{"compound": "Nb5Si2As", "space_group": "I4/mcm", "system": "(310) facet", "method": "DFT-r2SCAN", "vacuum work function [eV]": 4.0}
{"compound": "bismuth orthoborate", "space_group": "P21/c", "observed": "volume = 13.07 Å³/atom (diffraction)", "method": "r2SCAN, at 300 K with vibrations", "r2SCAN volume at room temperature including vibrational effects [Å³ per atom]": 13.27}
{"compound": "Ba24CoSn7O40", "space_group": "I-4", "method": "DFT-r2SCAN", "remark": "the magnetic order is undecided", "net spin moment [Bohr magnetons per atom]": 0.1}
{"compound": "LaAg2Bi2", "space_group": "P4/nmm", "method": "DFT-r2SCAN", "mass density [g/cc]": 9.25, "energy above the convex hull of competing phases [meV/atom]": 217, "E_coh [eV/atom]": 3.18, "density of states at the Fermi level [per eV per atom]": 0.36}
{"compound": "ordered InAs0.5P0.5", "space_group": "P-4m2", "system": "(112) facet", "method": "the study of adsorption in HSE06 (starting from r2SCAN+rVV10's structures)", "ΔE_O* (HSE06) [eV]": 1.08, "ΔE_S* (HSE06) [eV]": 0.36, "E_ads(O) − E_ads(S) (HSE06) [eV]": 0.72}
{"compound": "CrTaO4", "space_group": "I41md", "system": "neutral Ta vacancy", "method": "DFT-r2SCAN", "net magnetic moment of the vacancy supercell relative to the pristine supercell [Bohr magnetons]": 0.96}
{"compound": "Cs16MgHg7I8Br24", "space_group": "Cm", "method": "HSEsol", "calculated VBM–CBM gap [eV]": 3.6}
{"compound": "Nb4CuSi", "space_group": "P4/mcc", "method": "DFT-PBEsol", "shear modulus [GPa]": 92, "Young's modulus (Y) [GPa]": 240}
{"compound": "Sn2(BF4)F3", "space_group": "Pnma", "method": "DFT-HSE06", "calculated min. direct gap [eV]": 5.41, "calculated band-gap energy (incl. SOC) [eV]": 5.37}
{"compound": "YFeW2O8", "space_group": "P-1", "method": "r2SCAN+U", "maximum local magnetic moment [Bohr magnetons]": 3.34, "μ0M [T]": 0.00, "energy gain of the FM state over the most stable alternative spin configuration [meV per magnetic atom]": -46}
{"compound": "Nd3MgIn2", "space_group": "P-3m1", "system": "(11-20) facet", "method": "DFT-r2SCAN", "remark": "on (11−20), next to In, Mg and Nd", "r²SCAN co-adsorption energy of adjacent H2 fragments [eV]": -1.53}
{"compound": "Ca5In2Sb6", "space_group": "Pbam", "system": "(010) facet, against: water", "method": "HSE06, as a correction to r2SCAN+rVV10", "ionization energy (HSE06) [eV]": 3.15, "E_vac − EC (HSE06) [eV]": 2.57}
{"compound": "TbMn2Si2", "space_group": "I4/mmm", "method": "DFT-r2SCAN", "bulk modulus K [GPa]": 84}
{"compound": "Ba3GaO", "space_group": "Pm-3m", "method": "DFT-r2SCAN", "volume [Å³ per atom]": 32}
{"compound": "Au3Ga(NO2)4(NO3)16", "space_group": "P-1", "system": "(110) facet", "method": "r2SCAN+rVV10", "E_surf [J m-2]": 0.2}
{"compound": "Cu16Mg8RhGe7Te32", "space_group": "I-42m", "method": "r2SCAN+rVV10", "mass density [g/cc]": 5.49, "energy above the convex hull of competing phases [meV/atom]": 67, "E_coh [eV/atom]": 3.34}
{"compound": "wurtz-kesterite Ag2ZnSiS4", "method": "the study of doping limits (r2SCAN+rVV10, against HSE06's band edges)", "n-type doping limit below the conduction band minimum [eV]": 1.24, "p-type dopability limit above the valence band edge [eV]": 0.33, "max(n-type doping limit below CBM, p-type doping limit above VBM) [eV]": 1.24}
{"compound": "Y5Al2O2", "space_group": "Imma", "method": "DFT-r2SCAN", "shear modulus [GPa]": 34, "Young's modulus (Y) [GPa]": 88}
{"compound": "YNi6Si4", "space_group": "P-6m2", "method": "DFT-r2SCAN", "net spin moment [Bohr magnetons per atom]": 0.0}
{"compound": "La17LuBi6O36", "space_group": "P1", "method": "r2SCANh", "enthalpy of formation [eV/atom]": -3.1}
{"compound": "LaPO4", "space_group": "P21/c", "method": "r2SCAN+U ΔSCF", "ΔE_Stokes(Ce³⁺) [eV]": 0.62}
{"compound": "Y12Bi3AsO28", "space_group": "C2/m", "method": "r2SCANh", "calculated band-gap energy (incl. SOC) [eV]": 3.02, "mass density [g/cc]": 6.27, "energy above the convex hull of competing phases [meV/atom]": 16}
{"compound": "B-type gadolinium disilicate", "method": "HSE06, on the structure from r2SCAN, of the electrons alone, at long wavelengths", "birefringence δ": 0.036, "refractive index n": 1.803}
{"compound": "InSiS3", "space_group": "P-31m", "method": "a search for surface states (r2SCAN+rVV10)", "calculated band gap narrowing due to unoccupied surface states [eV]": 0.00, "calculated in-gap extent of occupied surface states above the bulk VBM [eV]": 0.00, "calculated part of the energy gap Eg taken up by surface states [eV]": 0.00}
{"compound": "NaZn2InTe4", "space_group": "I-42m", "method": "r2SCAN+rVV10", "net spin moment [Bohr magnetons per atom]": 0.0}
{"compound": "Ca3Mg9Al8Si12O48", "space_group": "C2", "system": "(010) facet", "method": "DFT-r2SCAN", "remark": "perhaps lowered by a distortion", "E_surf [J m-2]": 1.9}
{"compound": "Al7TiW12O48", "space_group": "P1", "method": "DFT-HSE06", "calculated min. direct gap [eV]": 2.38}
{"compound": "ZnAlSbTe", "space_group": "P3m1", "method": "HSE06+D3", "net spin moment [Bohr magnetons per atom]": 0.0}
{"compound": "Tb2Ta2C3", "space_group": "C2/m", "method": "DFT-r2SCAN", "remark": "4f levels left out", "calculated VBM–CBM gap [eV]": 0.0}
{"compound": "Nb3ZnN", "space_group": "Cmcm", "method": "DFT-r2SCAN", "net spin moment [Bohr magnetons per atom]": 0.0}
{"compound": "CaRu2As2", "space_group": "I4/mmm", "method": "DFT-r2SCAN", "mass density [g/cc]": 7.19, "energy above the convex hull of competing phases [meV/atom]": -85, "E_coh [eV/atom]": 4.82, "density of states at the Fermi level [per eV per atom]": 0.27}
{"compound": "ordered Mg0.5Cd0.5Se", "space_group": "P-4m2", "method": "G0W0@r2SCAN (with r2SCAN's spin-orbit coupling added)", "calculated G0W0+SOC direct band gap [eV]": 2.48, "calculated G0W0+SOC direct–fundamental gap difference [eV]": 0.00}